Computed values

Task: estimate the DD-RSH-CAM result for manganese substituting for copper in rhombohedral beta-CuCNS (substituted fraction x = 1/8).
Answer: calculated largest Eg near the Fermi energy 3.121 eV, calculated HOMO-LUMO gap 0.000 eV, total spin magnetic moment of the cell 4 Bohr magnetons and maximum local spin moment 4.424 Bohr magnetons
When undoped CuCNS (beta, hexagonal (rhombohedral), R3m) is measured, the band gap is 3.6 eV (powder, UV-visible absorption).

Task: estimate the SCAN+rVV10 result for a nanosheet of ZrSe2I2.
Answer: E_vac − E_CBM 4.5 eV

Q: What does PBEsol give for RuSn2 in I4/mcm?
A: The unit cell dimension a is 6.355 Å and the c-axis lattice parameter is 5.715 Å.
When it is measured, a = 6.389, c = 5.693 Å (diffraction).

Task: estimate the r2SCAN+D3(BJ) result for a nanosheet of GaAlSe3 in Cmc21 (2L).
Answer: cleavage energy Ecl 0.3 J m⁻²

Task: estimate the r²SCAN result for a neutral O interstitial in Ca2Ag4ZnAl3 in P-4m2 (30-atom cell).
Answer: displacement d_max of the most displaced host atom 0.514 Å

Q: What does HSE06 give for nickel substituting for tin in Sr2PbO4-type cadmium stannate (substituted fraction x = 1/4)?
A: The calculated largest Eg near the Fermi energy is 2.300 eV and the calculated HOMO-LUMO gap is 2.300 eV.

Q: What does N12 give for a sheet of Sn2NiF6?
A: The E_vac − E_CBM is 5.3 eV.

Q: What does MS1 give for a (001)-oriented surface of LaAl3O6 in C2/c (5.4 Å thick film)?
A: The E_vac − E_CBM is 1.3 eV.

Q: What does LDA give for LiLuSTe in P3m1?
A: The mean clamped-ion dielectric constant is 6.596, the directionally averaged long-wavelength refractive index is 2.568 and the signed birefringence (nε − nω) is -0.525.

Task: estimate the r²SCAN result for a neutral indium vacancy defect (site 3 of 5) in Ca3MgIn12 in P4/mmm (32-site supercell).
Answer: near-Fermi-level density of states (DOS, window half-width ≈ 0.4 eV) 0.449 states/eV per atom

Q: What does vdW-DF3-opt2 give for a (010)-oriented surface of TiFeSi in Pnma (5.8 Å thick film)?
A: The surface energy is 2.9 J m⁻².

Q: What does HISS give for a neutral native copper interstitial in SrMgCu2 in P63/mmc (32-site supercell)?
A: The near-Fermi-level density of states (DOS, window half-width ≈ 0.4 eV) is 0.390 states/eV per atom.

Task: estimate the PBEsol result for a (10-10)-oriented surface of PdRuF6 in R-3 (4.3 Å thick film).
Answer: surface energy 0.3 J m⁻²

Task: estimate the OFR2 result for CaMgAl4 in F-43m.
Answer: E_form -0.2 eV/atom

Task: estimate the TM result for a neutral tin vacancy defect in Pt5Sn in Cmmm (supercell size: 36 atoms, chemical potential limit: Sn-rich) (remark: doubtful: it includes the strain energy of another functional's geometry).
Answer: formation energy E_f 3.2 eV

Task: estimate the HSE06 result for a film, in (10-10) orientation, of Rb2LiCrI6 (slab thickness of about 14 Å, indexed in the ordered cell, I atoms nearest the surface replaced with Br).
Answer: maximum local spin moment 3.120 Bohr magnetons